DFT results

| compound | symmetry | case | theory | remark | result | experimental value |
|---|---|---|---|---|---|---|
| SnGe4Si | P1, no. 1 | bismuth dopant on a tin site, substituted fraction x = 1/6 | PBEsol | - | lattice parameter a 6.678 Å; lattice parameter b 7.104 Å; unit cell dimension c 7.082 Å; mean dopant-site bond length (CN = 4) 2.758 Å; change in average atomic volume 1.030 % | - |
| WN | P63/mmc, no. 194 | bismuth dopant on a tungsten site (site 1 of 2), Bi doping level: 6.25% | PBEsol | - | lattice parameter a 2.871 Å; unit cell dimension c 11.61 Å; mean dopant-site bond length (CN = 6) 2.386 Å; change in average atomic volume 3.446 % | - |
| Ge2SiN4 | Cc, no. 9 | gallium dopant on a germanium site (site 1 of 2), substituted fraction x = 1/8 | PBE | - | lattice parameter a 6.833 Å; lattice parameter b 9.528 Å; unit cell dimension c 5.840 Å; mean dopant-site bond length (CN = 4) 1.931 Å; change in average atomic volume 0.795 % | - |
| RuGeS | Pmn21, no. 31 | tin dopant on a germanium site, substituted fraction x = 1/8 | PBE | - | lattice parameter a 2.989 Å; lattice parameter b 5.397 Å; unit cell dimension c 6.122 Å; mean dopant-site bond length (CN = 4) 2.608 Å; change in average atomic volume 1.800 % | - |
| ordered Hf0.25Zr0.75O2 | Pmm2, no. 25 | niobium dopant on a zirconium site (site 2 of 2), substituted fraction x = 1/6 | PBEsol | - | lattice parameter a 3.573 Å; lattice parameter b 7.144 Å; unit cell dimension c 5.148 Å; mean dopant-site bond length (CN = 4) 2.008 Å; change in average atomic volume -0.646 % | - |
| Ta2NbGe6 | - | (001) film, about 14 Å thick ({0001} on the underlying hexagonal axes) | PBE | - | lattice parameter a 5.000 Å; lattice parameter b 8.659 Å; ⟨d_NN⟩ 2.623 Å; distance between the outermost atomic planes 11.80 Å | - |
| W3MoS4Te4 | Pm | P substituting for S (site 2 of 4), 1 in 8 | r2SCAN+D3(BJ) | - | lattice parameter a 6.119 Å; lattice parameter b 3.309 Å; unit cell dimension c 13.12 Å; mean dopant-site bond length (CN = 3) 2.410 Å; change in average atomic volume -1.448 % | - |
| Hf3S4Se2 | - | sheet | PBEsol | - | lattice parameter a 3.637 Å; lattice parameter b 18.87 Å; distance between the outermost atomic planes 3.232 Å | - |
| SrTiO3 | P4/mmm, no. 123 | bismuth dopant on a strontium site, biaxial ε_∥ = +1% on (001), doping level 1/6 | PBE | - | lattice parameter a 3.981 Å; unit cell dimension c 3.892 Å; mean dopant-site bond length (CN = 12) 2.768 Å; change in average atomic volume -0.651 % | - |
| TaCo2 | Fd-3m, no. 227 | platinum dopant on a cobalt site, substituted fraction x = 1/16 | PBEsol | - | lattice parameter a 6.685 Å; mean dopant-site bond length (CN = 6) 2.444 Å; change in average atomic volume 2.103 % | - |
| In3SbPAs | P3m1, no. 156 | - | PBE | - | lattice parameter a 4.425 Å; unit cell dimension c 10.88 Å; density ρ 5.150 g/cm³; ⟨d_NN⟩ 2.666 Å; mean interatomic distance between phosphorus and its 4 nearest neighbouring atoms 2.644 Å; mean interatomic distance between antimony and its 4 nearest neighbouring atoms 2.808 Å | - |
| ordered GaAs0.2Sb0.8 | R3m, no. 160 | tellurium dopant on an antimony site (site 1 of 4), Te doping level: 25% | PBEsol | - | lattice parameter a 4.328 Å; unit cell dimension c 52.34 Å; mean dopant-site bond length (CN = 4) 2.717 Å; change in average atomic volume 3.470 % | - |
| kesterite Cu2ZnGeSe4 | - | manganese dopant on a copper site (site 1 of 2), Mn doping level: 25% | LDA | - | lattice parameter a 5.549 Å; unit cell dimension c 11.01 Å; mean dopant-site bond length (CN = 4) 2.392 Å; change in average atomic volume 2.434 % | - |
| ordered Cd0.5Zn0.5Se | P3m1, no. 156 | tellurium dopant on a selenium site (next to 3 Cd and 1 Zn), substituted fraction x = 1/16 | r2SCAN | - | lattice parameter a 4.173 Å; unit cell dimension c 13.84 Å; mean dopant-site bond length (CN = 4) 2.706 Å; change in average atomic volume 1.391 % | - |
| tetragonal SiS2 | - | - | PBE | - | lattice parameter a 5.638 Å; unit cell dimension c 8.716 Å; density ρ 2.211 g/cm³; ⟨d_NN⟩ 2.154 Å; minimum distance between any two atoms 2.154 Å | a = 5.42, c = 8.718 Å (X-ray diffraction); SiS2 (orthorhombic, Ibam): density 2.02 g/cm³ |
| Ga2AlAsSb2 | P21, no. 4 | - | PBEsol | - | lattice parameter a 4.218 Å; lattice parameter b 6.953 Å; unit cell dimension c 11.16 Å | - |
| InGaAl3N5 | R3m, no. 160 | - | PBE | - | lattice parameter a 3.217 Å; unit cell dimension c 39.78 Å | - |
| Hf4C3N | R-3m, no. 166 | boron dopant on a carbon site (site 2 of 2), substituted fraction x = 1/12 | PBEsol | - | lattice parameter a 3.249 Å; unit cell dimension c 31.77 Å; mean dopant-site bond length (CN = 6) 2.318 Å; change in average atomic volume 0.644 % | - |
| KSbO2 | C2/c | - | PBEsol | - | lattice parameter a 7.818 Å; lattice parameter b 8.147 Å; unit cell dimension c 5.631 Å; density ρ 4.358 g/cm³; ⟨d_NN⟩ 2.153 Å; conventional unit cell angle β 124.9 deg | - |
| C11b NbSi2 | I4/mmm, no. 139 | gallium dopant on a silicon site, substituted fraction x = 1/18 | PBEsol | - | lattice parameter a 3.258 Å; unit cell dimension c 8.254 Å; mean dopant-site bond length (CN = 10) 2.717 Å; change in average atomic volume 0.743 % | - |
| CrMoN2 | P3m1 | - | PBE | doubtful | lattice parameter a 2.787 Å; unit cell dimension c 10.85 Å | - |
| C15 HfZn2 | Fd-3m | Ti substituting for Hf, 1 in 8 | PBEsol | - | lattice parameter a 7.197 Å; mean dopant-site bond length (CN = 16) 2.997 Å; change in average atomic volume -1.088 % | - |
| LiAlPI | R3m, no. 160 | - | LDA | - | lattice parameter a 4.192 Å; unit cell dimension c 19.44 Å; density ρ 3.230 g/cm³; ⟨d_NN⟩ 2.392 Å; minimum distance between any two atoms 2.139 Å | - |
| YBi2O4Cl | P4/mmm, no. 123 | cadmium dopant on a bismuth site, Cd doping level: 12.5% | r2SCAN | - | lattice parameter a 3.874 Å; unit cell dimension c 8.879 Å; mean dopant-site bond length (CN = 4) 2.279 Å; change in average atomic volume -0.536 % | - |